Simulation summary

LuMn4Cu3O12 [Im-3] by DFT-r2SCAN → magnetic moment 0.80 μB/atom
trigonal Te [P3121], -1.5% biaxial strain in the (0001) plane by PBEsol+D3 (remark: without LO-TO splitting) → highest zone-center phonon 116 cm-1 [lab value: unstrained Te (P3221): highest zone-centre phonon 142 cm⁻¹ (Raman)]
Cs2PbGeI6 [Fm-3m], +2% biaxial strain in the (001) plane by vdW-DF-cx → hole mass (harmonic mean over directions) 0.080 m_e
trigonal GeSSe [P3m1] by PBE+D3(BJ) → volume 20.8 Å³/atom
gamma-In<sub>2</sub>S<sub>3</sub>, ε<sub>biax</sub> = +2% in the (0001) plane, all other strains zero by GW (G0W0@LDA) → computed smallest direct gap 1.758 eV [lab value: unstrained In2S3 (β, I41/amd): smallest direct gap 2.03 eV (300 K, optical)]
tetragonal SnSi<sub>5</sub>Ge<sub>6</sub> [P-4m2] by DFT-PBE → hole mass (harmonic mean over directions) 0.128 m_e
trigonal Ge<sub>3</sub>Sn<sub>2</sub>C<sub>3</sub> [P3m1] by DFT-PBEsol (remark: doubtful: it includes the strain energy of another functional's geometry) → formation energy 0.41 eV/atom
orthorhombic PtNiGeSi [Pmn2<sub>1</sub>], +2.25% (100) biaxial strain by DFT-PBEsol → density of states at the Fermi level 0.304 states/eV per atom, energy relative to the unstrained cell 8.840 meV/atom, mean in-plane stress, positive in tension 3.820 GPa